Simulation summary

TlSb2O6 in P-31m, trigonal by r2SCAN meta-GGA → volume 14.8 Å³ per atom
TaO2Cl2 in P2/c, monoclinic by r²SCAN+rVV10 → density 5.10 g/cm³, energy above competing phases 21 meV/atom, cohesive energy 5.51 eV/atom
Lu2Te4O11 in C2/c, monoclinic by r2SCAN meta-GGA → volume 14.1 Å³ per atom [observed: volume = 13.98 Å³/atom (293 K, diffraction)]
Ba3Ca2Cl9 in I-4m2, tetragonal by r²SCAN+rVV10 → formation energy -2.75 eV per atom
PbI2 (lead iodide) in Cmmm, orthorhombic by DFT (PBE) → net magnetic moment 0.00 μB per atom
SrLu2ZrO6 in R3, rhombohedral by r2SCAN meta-GGA → formation energy -3.67 eV per atom
KZnSb in P-6m2, hexagonal by HSEsol → volume 31.0 Å³ per atom [observed: KZnSb (P63/mmc): volume = 31.24 Å³/atom (diffraction)]
KGaGe2Se6 in P1 by r²SCAN+rVV10 → formation energy -0.66 eV per atom
LiPtAuZn in I4/mmm, tetragonal by r²SCAN+rVV10 → bulk modulus 130 GPa
CaMgZnN2 in P3m1 by evGW0 from r²SCAN → least direct gap by evGW0 2.73 eV [observed: CaMgZnN2 (alloy, P-3m1): band gap = 2.45 eV (300 K, band-to-band photoluminescence peak)]
Hf2Ru4BeAs in P4/mmm, tetragonal by r2SCAN meta-GGA → shear modulus 77 GPa, Young's modulus 206 GPa
Ba2SnTe4 in I-42m, tetragonal by r2SCAN meta-GGA → volume 41.5 Å³ per atom
(P4H4)(NH3)4 in I-4 by r²SCAN+D4 → calculated band gap 2.95 eV
FeVO4 (iron vanadate) in F-43m, cubic by HSE06 hybrid DFT → volume 22.7 Å³ per atom [observed: FeVO4 (Cmcm): volume = 11.86 Å³/atom (diffraction)]
BaHfN2 in P4/nmm, tetragonal by r²SCAN+rVV10 → volume 17.7 Å³ per atom
tetragonal BiOI in P4/nmm by r²SCAN+D3 → volume 24.6 Å³ per atom [observed: volume = 24.16 Å³/atom (diffraction)]